{"compound": "hexagonal HfZrTiN3", "space_group": "P6_3mc, No. 186", "method": "HISS", "density of states within about 0.4 eV of the Fermi energy [states/eV per atom]": 0.236}
{"compound": "rhombohedral Sn4PbSi3", "space_group": "R3m, No. 160", "method": "PET-OMat-S (machine-learned potential)", "C44 [GPa]": 20.14, "Poisson's ratio (Voigt–Reuss–Hill average)": 0.283, "speed of sound (longitudinal, polycrystalline) [km s⁻¹]": 3.736, "aggregate shear-wave velocity VS [km s⁻¹]": 2.055, "Debye temperature from elastic constants [K]": 217.6}
{"compound": "orthorhombic RuIn2", "space_group": "Fddd, No. 70", "system": "under 3 GPa pressure", "method": "PET-MAD-S 1.6 (machine-learned potential)", "mean atomic volume [Å^3/atom]": 17.8}
{"compound": "LaTi2InC", "space_group": "P4/mmm", "system": "on the lattice of LaTi2AlC", "method": "DFT-r2SCAN", "remark": "doubtful: the cells may be in different spin or electronic states, so their differences needn't come from the stated change", "density of states within about 0.2 eV of the Fermi energy [states/eV per atom]": 0.663}
{"compound": "Be4SeTe3", "space_group": "P-4m2", "system": "at 4 GPa", "method": "DFT-PBEsol", "mean atomic volume [Å^3/atom]": 19.6}
{"compound": "monoclinic Cd4STe3", "space_group": "Cm, No. 8", "method": "optB88-vdW", "theoretical electronic band gap [eV]": 0.33}
{"compound": "monoclinic CsSnF2Br", "space_group": "Cm, No. 8", "method": "SOGGA", "E_f [eV atom⁻¹]": -2.08}
{"compound": "Ba3FeBi2O9", "space_group": "P-3m1", "system": "at 6 GPa", "method": "DFT-HSE06", "density of states within about 0.4 eV of the Fermi energy [states/eV per atom]": 0.058, "spin polarisation near the Fermi level [%]": -38.12, "maximum local spin moment [μB]": 4.084}
{"compound": "TiP-type HfP", "method": "DFT-HSE06", "theoretical electronic band gap [eV]": 0.00}
{"compound": "orthorhombic K2AuBr2Cl2", "space_group": "Cmmm, No. 65", "system": "under biaxial strain of -0.5% in the (001) plane", "method": "DFT-HSE06", "density of states within about 0.2 eV of the Fermi energy [states/eV per atom]": 0.420, "energy difference ΔE with respect to the unstrained lattice [meV per atom]": 0.094, "avg. in-plane stress (+ = tension) [GPa]": -0.154}
{"compound": "trigonal Cd2Mg2SSe3", "space_group": "P3m1, No. 156", "method": "DFT-r2SCAN", "frequency of the lowest Γ-point optical mode (negative values denote imaginary frequencies) [cm^-1]": 31.51}
{"compound": "tetragonal MgAg2SiTe4", "space_group": "I-4, No. 82", "method": "DFT-PBEsol", "remark": "without LO-TO splitting", "ω_max(Γ) [cm^-1]": 335}
{"compound": "orthorhombic MoRhCu", "space_group": "Imm2, No. 44", "method": "DFT-HSE06", "density of states within about 0.2 eV of the Fermi energy [states/eV per atom]": 0.469, "mean Fermi speed [10⁵ m/s]": 5.900, "arithmetic mean of the Voigt and Reuss shear moduli [GPa]": 107.6, "E_VRH [GPa]": 282.8, "Poisson's ratio (Voigt–Reuss–Hill average)": 0.314, "speed of sound (longitudinal, polycrystalline) [km s⁻¹]": 6.063}
{"compound": "Sc3In3YN7", "space_group": "R3m", "method": "DFT-PBEsol", "mean atomic volume [Å^3/atom]": 12.2}
{"compound": "rhombohedral GaRhF6", "space_group": "R-3, No. 148", "method": "DFT-HSE06", "theoretical electronic band gap [eV]": 3.96}
{"compound": "tetragonal Sr2ScAgF8", "space_group": "I4/mmm, No. 139", "method": "r2SCAN+D3(BJ)-ATM", "mean atomic volume [Å^3/atom]": 14.3}
{"compound": "delafossite AgInO2", "space_group": "R-3m", "system": "+2% uniaxial strain along [11-20]", "method": "r2SCANh", "theoretical lowest direct band-gap energy E_dir [eV]": 2.366, "lab value": "unstrained AgInO2 (3-layer polytype, R-3m): smallest direct gap = 3.0 eV (powder, diffuse reflectance)"}
{"compound": "tetragonal Ba2SrLa3Ca6", "space_group": "I4mm, No. 107", "method": "optB88-vdW", "remark": "doubtful: it relaxed to a cell whose proportions differ from the given one's by over 8%", "E_f [eV atom⁻¹]": 0.06}
{"compound": "c-BN", "method": "DD-r2SCANH", "theoretical lowest direct band-gap energy E_dir [eV]": 11.44, "lab value": "BN (hexagonal (h-BN), P63/mmc): smallest direct gap = 6.45 eV (film, doped, 300 K, photocurrent excitation spectroscopy)"}
{"compound": "hexagonal ZrPdSi", "space_group": "P-62m, No. 189", "method": "DFT (LDA)", "remark": "doubtful: it includes the strain energy of another functional's geometry", "E_f [eV atom⁻¹]": -1.03}
{"compound": "rhombohedral LuAgSSe", "space_group": "R-3m, No. 166", "method": "r2SCAN+D4", "E_f [eV atom⁻¹]": -1.41}
{"compound": "trigonal HfSn3S3Se5", "space_group": "P3m1, No. 156", "system": "+1% [11-20] uniaxial strain", "method": "r2SCAN+D3(BJ)", "energy difference ΔE with respect to the unstrained lattice [meV per atom]": 0.863, "longitudinal stress in uniaxial tension (+) or compression (−) [GPa]": 1.102}
{"compound": "rhombohedral LiCa2AgF6", "space_group": "R3, No. 146", "method": "AM05", "mean atomic volume [Å^3/atom]": 14.3}
{"compound": "tetragonal ZrHfAg", "space_group": "P4/nmm, No. 129", "method": "DFT-HSE06", "density of states within about 0.2 eV of the Fermi energy [states/eV per atom]": 0.916}
{"compound": "ZrTiTe4", "space_group": "P2/m", "system": "-1.2% biaxial strain in the (100) plane", "method": "LDA+SOC", "remark": "doubtful", "density of states within about 0.2 eV of the Fermi energy [states/eV per atom]": 0.423}
{"compound": "trigonal Ga5AlN4As2", "space_group": "P3m1, No. 156", "method": "DFT-PBEsol", "C33 [GPa]": 220.3, "C44 [GPa]": 47.99, "Poisson's ratio (Voigt–Reuss–Hill average)": 0.312, "speed of sound (longitudinal, polycrystalline) [km s⁻¹]": 5.810, "aggregate shear-wave velocity VS [km s⁻¹]": 3.035, "Debye temperature from elastic constants [K]": 414.8}
{"compound": "rhombohedral SrSnO3", "space_group": "R-3, No. 148", "method": "DFT-r2SCAN", "ε(0)": 10.3, "lab value": "SrSnO3 (Pnma): static permittivity = 12 (ceramic)"}
{"compound": "monoclinic Cs2OsO2Cl4", "space_group": "C2/m, No. 12", "method": "DFT-r2SCAN", "remark": "doubtful", "conduction-band effective mass [mₑ]": 6.56}
{"compound": "trigonal SnGe9Si2", "space_group": "P3m1, No. 156", "method": "PET-MAD-S 1.6 (machine-learned potential)", "bulk modulus B0 [GPa]": 63}
{"compound": "B2 CoAl", "space_group": "Pm-3m, No. 221", "system": "under biaxial strain of +2% in the (111) plane", "method": "EAM (force field)", "mean atomic volume [Å^3/atom]": 13.4}
{"compound": "orthorhombic Ag3PS4", "space_group": "Pmn2_1, No. 31", "method": "DFT-PBEsol", "remark": "doubtful", "ε(0)": 10.1}
{"compound": "delafossite YCuO2", "space_group": "R-3m, No. 166", "method": "DFT-r2SCAN", "a [angstrom]": 3.531, "unit cell dimension c [angstrom]": 17.06, "theoretical density [g cm⁻³]": 4.990, "average nearest-neighbor distance [angstrom]": 1.933, "shortest Cu nearest-neighbour distance [angstrom]": 1.817, "longest Cu bond length in the first coordination shell [angstrom]": 1.817, "lab value": "a = 3.533, c = 17.136 Å (delafossite)"}